r2SCAN+SOC gives In$_{2}$AuCu (P4/mmm, #123) (at 10 GPa) an atomic volume of 17.2 Å^3/atom. GGA-PBEsol gives VIrPd (P63/mmc) an elastic modulus C$_{33}$ of 525.0 GPa, an elastic modulus C$_{44}$ of 57.09 GPa, a Poisson's ratio (Hill) of 0.356, a longitudinal wave velocity of the polycrystalline aggregate of 5.265 km/s, a polycrystalline transverse sound velocity of 2.492 km/s and a Debye characteristic temperature from elastic data of 347.8 K. PET-MAD-S 1.6 (machine-learned potential) predicts that In5GaP6 (P3m1) has a modulus of rigidity (Hill average) of 32.75 GPa, an isotropic Young's modulus in the Voigt–Reuss–Hill (VRH) scheme of 84.43 GPa, an elastic modulus C$_{11}$ of 111.9 GPa, an elastic modulus C$_{12}$ of 49.55 GPa, an elastic modulus C$_{13}$ of 34.36 GPa and an elastic modulus C$_{33}$ of 140.4 GPa. r²SCAN gives ordered Sr$_{0.75}$Ca$_{0.25}$O (P$\bar{4}$3m, #215) a static k value of 6.8. PBEsol+DMFT gives SnTiS$_{2}$Se$_{2}$ (Imm2, #44) a highest long-lived on-site d-electron moment in the paramagnetic (PM) phase of 0.000 Bohr magnetons and a max. instantaneous d moment of 1.430 Bohr magnetons. r²SCAN gives ordered Ge$_{0.125}$Si$_{0.875}$ (Cmm2, #35) an atomic volume of 21.5 Å^3/atom. LDA predicts that CuC$_{4}$N$_{3}$ (Ima2, #46) (on the lattice of AgC4N3) has a theoretical lowest direct bandgap of 2.906 eV. LDA gives ordered Ba$_{0.5}$Sr$_{0.5}$O$_{4}$ (C2, #5) an atomic volume of 12.2 Å^3/atom. MACE-MPA-0 (machine-learned potential) predicts that Nb2Ni2GeSi (P4mm) has a formation energy from the elements of -0.61 eV atom⁻¹. HSE06 gives Cd$_{3}$BeTe$_{4}$ (I$\bar{4}$2m, #121) a formation energy from the elements of -0.55 eV atom⁻¹. r²SCAN predicts that Heusler InAg$_{2}$Y has an atomic volume of 21.0 Å^3/atom. Experimentally, it has a volume of 20.66 Å³/atom (diffraction). HSE06 gives Mg$_{2}$BeO$_{3}$ (Imm2, #44) a theoretical energy gap of 5.84 eV. MACE-MPA-0 (machine-learned potential) gives ordered K$_{0.5}$Rb$_{0.5}$LiCdO$_{2}$ (Cm, #8) an atomic volume of 15.8 Å^3/atom. GGA-PBEsol gives PbNi$_{2}$Pt (I$\bar{4}$m2, #119) an elastic modulus C$_{13}$ of 159.5 GPa, an elastic modulus C$_{33}$ of 239.5 GPa, an elastic modulus C$_{44}$ of 38.02 GPa, a Poisson's ratio (Hill) of 0.398, a longitudinal wave velocity of the polycrystalline aggregate of 3.963 km/s and a polycrystalline transverse sound velocity of 1.633 km/s. HSE06 predicts that Sc$_{2}$O$_{2}$Se (P$\bar{3}$m1, #164) has a theoretical lowest direct bandgap of 2.920 eV. GGA-PBEsol predicts that PtCu (P4/mmm, #123) has a density of states within about 0.2 eV of the Fermi energy of 1.055 states/eV per atom and a ⟨v$_{F}$⟩ of 3.670 10⁵ m/s.